ScSb2Se2S2Br [C2/m, monoclinic], -1% uniaxial deformation along [010] by DD-r2SCANH -> calculated band gap 2.0 eV
rhombohedral lanthanum iron oxide by PBEsol+DMFT -> largest lasting moment of a d shell in the paramagnet 4.639 μB, largest instantaneous moment of a d shell 4.671 μB
Zr3C2 [P-3m1, trigonal] by vdW-DF3-opt2 -> density of states within about 0.2 eV of the Fermi level 0.511 states/eV per atom, shear modulus (Hill average) 61.95 GPa, Young's modulus (Hill average) 163.1 GPa, elastic constant C11 320.0 GPa, elastic constant C12 96.82 GPa, elastic constant C13 70.32 GPa
fluorite-type PtAl2 [Fm-3m] by LAK -> volume 17 Å³ per atom [lab value: volume 17.20 Å³/atom (diffraction)]